First-principles data

Crystal & Symmetry & System & expt. & Method & Remark & Calculated bandgap [eV] \\
\hline
YBiMo$_{2}$N$_{6}$ & C2/c, No. 15 & - & - & LDA & - & 1.3 \\
Hf$_{4}$GeC$_{2}$Bi & P-6m2, No. 187 & (11-20) surface, 6.7-Å-thick slab & - & HISS & - & 0.0 \\
CdAl4SbAs3Se & Pm & - & - & EV93 & - & 1.3 \\
Mg$_{4}$Ag$_{5}$Zn & P4/mmm, No. 123 & (110) surface, 4.6-Å-thick slab & - & vdW-DF-cx & - & 0.0 \\
Si & P21/m & (100) surface, 14.2 Å film, hydrogen-capped & bulk Si (diamond cubic, Fd-3m): band gap = 1.12 eV (300 K, absorptance spectroscopy with Tauc analysis) & PBEsol & - & 0.8 \\
Zn$_{4}$Sn$_{2}$SiGeN$_{8}$ & Pm, No. 6 & - & - & HSE06 & - & 2.3 \\
ZrNiGe & P4/nmm, No. 129 & - & - & r2SCAN & - & 0.0 \\
Hf$_{2}$TaSe$_{4}$Te$_{2}$ & C2/m, No. 12 & two-dimensional structure, 1 ML & - & LDA & - & 0.0 \\
HfTi$_{3}$Bi$_{2}$P$_{2}$ & P3m1, No. 156 & - & - & HSE06 & - & 0.0 \\
HfVGe & P4/nmm & (100) surface, 11.0 Å film & - & vdW-DF3-opt1 & - & 0.0 \\
MgLa$_{2}$Co$_{2}$ & C2/m, No. 12 & (100) surface, 8.7-Å-thick slab & - & HSE06 & - & 0.0 \\
gamma-Ge$_{3}$N$_{4}$ & - & - & - & HSE06 & - & 3.4 \\
La$_{3}$IrNi$_{2}$Zn$_{3}$ & P-62m, No. 189 & (10-10) surface, 18.5-Å-thick slab & - & r2SCAN & - & 0.0 \\
Zr3Pt3ZnAl2 & Amm2 & (010) surface, 12.2 Å film & - & r²SCAN+SOC & - & 0.0 \\
Th$_{2}$Pd$_{2}$In & P4/mbm, No. 127 & (100) surface, 3.9-Å-thick slab & - & HSE03 & - & 0.0 \\
Pb5S4Se & I4/m & (110) surface, 13.3 Å film & - & HSE06 & - & 1.8 \\
La$_{2}$PtSn$_{2}$ & C2/m, No. 12 & (010) surface, 7.0-Å-thick slab & - & HSE06 & - & 0.0 \\
PtAl$_{3}$ & Pnma, No. 62 & (100) surface, 6.8-Å-thick slab & - & LDA & - & 0.0 \\
LiCNS & Pnma, No. 62 & (010) surface, 5.4-Å-thick slab & - & r2SCAN & doubtful: the cells may differ in a second way, such as a distortion that only some of them made, so their differences needn't come from the stated change & 4.2 \\
BaZnO$_{2}$ & Pnma, No. 62 & (100) surface, 14.9-Å-thick slab & - & HISS+SOC & - & 2.8 \\
CoPS & Pmn2$_{1}$, No. 31 & - & CoPS (pyrite-type derivative, tetragonal): band gap = 0.4 eV (298 K) & HISS & - & 1.6 \\
Mo₂ReS₉TeW₂ & Cm & - & - & HSEsol & doubtful & 0.2 \\
Sr$_{3}$InAlSi$_{2}$ & Imm2, No. 44 & (010) surface, 11.9-Å-thick slab & - & HSE06 & - & 0.0 \\
NaHF$_{2}$ & Pnnm, No. 58 & (001) surface, 10.3-Å-thick slab & - & BLYP & - & 6.6 \\